| Compound | Symmetry | System | Method | Result | observed |
|---|---|---|---|---|---|
| ordered GaTe0.5Se0.5 | P-3m1, no. 164 | - | PBE+D3(BJ) | lattice parameter along the a axis 3.934 Å; lattice parameter c 16.26 Å; mass density 5.274 g/cm^3; ⟨dNN⟩ 2.517 Å; mean layer spacing 8.130 Å | - |
| R8 germanium | R-3, no. 148 | - | DFT (r2SCAN) | lattice parameter along the a axis 9.888 Å; lattice parameter c 5.913 Å | - |
| ordered Mg0.5Zn0.5O | P3m1, no. 156 | Al replacing Zn, 11.1% Al | DFT (r2SCAN) | lattice parameter along the a axis 3.261 Å; lattice parameter c 5.141 Å; mean dopant-site bond length (CN = 4) 1.796 Å; relative change in mean atomic volume 0.068 % | - |
| LiC | Immm, no. 71 | - | DFT (PBE) | lattice parameter along the a axis 3.626 Å; lattice parameter b 4.829 Å; lattice parameter c 5.366 Å; mass density 1.339 g/cm^3; ⟨dNN⟩ 1.727 Å; mean Li–neighbor distance (7 nearest neighbors) 2.352 Å | a = 3.652, b = 4.831, c = 5.434 Å (diffraction, on the paper's own axes), density 1.31 g/cm³ (orthorhombic, X-ray) |
| ordered Sn0.2Si0.8C | R3m, no. 160 | Ge replacing Sn, 1 in 4 | DFT (PBE) | lattice parameter along the a axis 3.177 Å; lattice parameter c 39.13 Å; mean dopant-site bond length (CN = 4) 1.963 Å; relative change in mean atomic volume -1.731 % | - |
| Sc3InN4 | R-3m | - | DFT (PBEsol) | lattice parameter along the a axis 3.207 Å; lattice parameter c 31.10 Å; mass density 5.499 g/cm^3; ⟨dNN⟩ 2.246 Å; mean Sc–neighbor distance (6 nearest neighbors) 2.245 Å | - |
| Nb4Ta2C3 | Cm, no. 8 | - | DFT-LDA | lattice parameter along the a axis 11.18 Å; lattice parameter b 3.088 Å; lattice parameter c 7.263 Å | - |
| SnCd2S3 | P-3m1, no. 164 | - | DFT (r2SCAN) | lattice parameter along the a axis 3.948 Å; lattice parameter c 9.639 Å | - |
| ferroelectric lithium tantalate | R3c, no. 161 | Pb replacing Li, 1 in 8 | DFT (r2SCAN) | lattice parameter along the a axis 5.291 Å; lattice parameter c 13.80 Å; mean dopant-site bond length (CN = 6) 2.513 Å; relative change in mean atomic volume 5.892 % | - |
| NbTaLi2O6 | R3, no. 146 | Mo replacing Nb, 1 in 4 | DFT (PBE) | lattice parameter along the a axis 5.182 Å; lattice parameter c 13.93 Å; mean dopant-site bond length (CN = 6) 1.981 Å; relative change in mean atomic volume -0.472 % | - |
| CdSrF4 | R-3m, no. 166 | Sc replacing Sr, 1 in 4 | DFT (PBEsol) | lattice parameter along the a axis 3.902 Å; lattice parameter c 19.30 Å; mean dopant-site bond length (CN = 8) 2.170 Å; relative change in mean atomic volume -1.898 % | - |
| Cd3Sc | - | thin (0001)-oriented layer, about 10 Å thick | DFT (PBEsol) | lattice parameter along the a axis 6.281 Å; ⟨dNN⟩ 2.997 Å; geometric thickness (center to center of the outermost atoms) 7.388 Å | - |
| SnSSe | - | atomically thin sheet | DFT (PBE) | lattice parameter along the a axis 3.785 Å; geometric thickness (center to center of the outermost atoms) 3.074 Å | - |
| delta′-niobium nitride | - | Mo replacing Nb, 1 in 18 | DFT (PBE) | lattice parameter along the a axis 2.976 Å; lattice parameter c 5.570 Å; mean dopant-site bond length (CN = 6) 2.188 Å; relative change in mean atomic volume -0.323 % | - |
| CdPO3 | R3, no. 146 | - | PBE+D3(BJ) | lattice parameter along the a axis 5.611 Å; lattice parameter c 18.55 Å; mass density 3.771 g/cm^3; ⟨dNN⟩ 1.701 Å; mean Cd–neighbor distance (3 nearest neighbors) 2.247 Å | - |
| PdAuSn8 | C222 | - | DFT (PBE) | lattice parameter along the a axis 6.636 Å; lattice parameter b 11.79 Å; lattice parameter c 6.551 Å; mass density 8.118 g/cm^3; ⟨dNN⟩ 2.842 Å; shortest nearest-neighbor distance 2.829 Å | - |
| LuAP (LuAlO3) | R3m, no. 160 | - | DFT (PBE) | lattice parameter along the a axis 3.384 Å; lattice parameter c 17.66 Å | - |
| Mo2Nb | P-3m1, no. 164 | - | DFT (PBE) | lattice parameter along the a axis 4.515 Å; lattice parameter c 2.791 Å; mass density 9.596 g/cm^3; ⟨dNN⟩ 2.763 Å; mean Mo–neighbor distance (8 nearest neighbors) 2.772 Å | - |
| α-germanium monosulfide | - | Al replacing Ge, 25% Al | rev-vdW-DF2 | lattice parameter along the a axis 9.517 Å; lattice parameter b 3.580 Å; lattice parameter c 4.766 Å; mean dopant-site bond length (CN = 3) 2.378 Å | - |
| rhombohedral lanthanum gallate | R-3c, no. 167 | - | DFT (PBE) | lattice parameter along the a axis 5.599 Å; lattice parameter c 13.46 Å; mass density 6.996 g/cm^3; ⟨dNN⟩ 2.087 Å; shortest nearest-neighbor distance 2.005 Å | a = 5.543, c = 13.433 Å (diffraction); LaGaO3 (perovskite, Pnma): density 7.208 g/cm³ (from unit-cell volume) |
| In3Cd3Zn2 | P1, no. 1 | - | DFT (PBEsol) | lattice parameter along the a axis 4.451 Å; lattice parameter b 5.567 Å; lattice parameter c 7.421 Å; mass density 7.930 g/cm^3; ⟨dNN⟩ 2.853 Å; mean Zn–neighbor distance (12 nearest neighbors) 3.131 Å | - |
| WMoSe2Te2 | P3m1 | Ta substituting for W, 1 in 4 | rev-vdW-DF2 | lattice parameter along the a axis 3.446 Å; lattice parameter c 13.37 Å; mean dopant-site bond length (CN = 6) 2.672 Å; relative change in mean atomic volume 0.381 % | - |
| wurtzite magnesium telluride | - | Bi replacing Te, under -0.5% of biaxial strain in the (0001) plane, 1 in 18 | DFT (PBE) | lattice parameter along the a axis 4.585 Å; lattice parameter c 7.588 Å; mean dopant-site bond length (CN = 4) 2.892 Å; relative change in mean atomic volume 0.778 % | - |
| TiHf2S6 | C2/m, no. 12 | Cl replacing S (next to 2 Hf and 1 Ti), 1 in 18 | PBE+D3(BJ) | lattice parameter along the a axis 12.97 Å; lattice parameter b 3.519 Å; lattice parameter c 8.364 Å; mean dopant-site bond length (CN = 3) 2.619 Å; relative change in mean atomic volume 0.527 % | - |
| TiZr2HfN4 | P2/m, no. 10 | S replacing N (next to 2 Hf, 1 Ti and 3 Zr), 6.25% S | DFT (r2SCAN) | lattice parameter along the a axis 5.539 Å; lattice parameter b 3.218 Å; lattice parameter c 5.568 Å; mean dopant-site bond length (CN = 6) 2.438 Å; relative change in mean atomic volume 3.253 % | - |
| AlGaInAs3 | P3m1, no. 156 | - | DFT (PBEsol) | lattice parameter along the a axis 4.101 Å; lattice parameter c 20.30 Å | - |
| SnGeO2 | P4/nmm | N substituting for O (next to 4 Sn), 1 in 16 | rev-vdW-DF2 | lattice parameter along the a axis 3.729 Å; lattice parameter c 9.139 Å; mean dopant-site bond length (CN = 4) 2.165 Å; relative change in mean atomic volume -0.986 % | - |
| wurtzite magnesium sulfide | P63mc, no. 186 | As replacing S, 6.25% As | DFT (r2SCAN) | lattice parameter along the a axis 4.058 Å; lattice parameter c 6.418 Å; mean dopant-site bond length (CN = 4) 2.597 Å; relative change in mean atomic volume 1.296 % | - |
| ordered Sc0.8In0.2N | I4/m, no. 87 | Ti replacing Sc, 1 in 12 | DFT (PBE) | lattice parameter along the a axis 7.184 Å; lattice parameter c 4.531 Å; mean dopant-site bond length (CN = 6) 2.181 Å; relative change in mean atomic volume -1.262 % | - |
| Y2ScAlN4 | P2/m | - | DFT (PBEsol) | lattice parameter along the a axis 5.619 Å; lattice parameter b 3.241 Å; lattice parameter c 5.659 Å | - |
| β-indium monoselenide | - | P replacing Se, 1 in 16 | PBE+D3(BJ) | lattice parameter along the a axis 4.048 Å; lattice parameter c 16.56 Å; mean dopant-site bond length (CN = 3) 2.519 Å; relative change in mean atomic volume -0.998 % | - |
| CoFe4 | R-3m, no. 166 | Mn replacing Co, 14.3% Mn | DFT (PBE) | lattice parameter along the a axis 4.022 Å; lattice parameter c 12.32 Å; mean dopant-site bond length (CN = 8) 2.448 Å; relative change in mean atomic volume -0.520 % | - |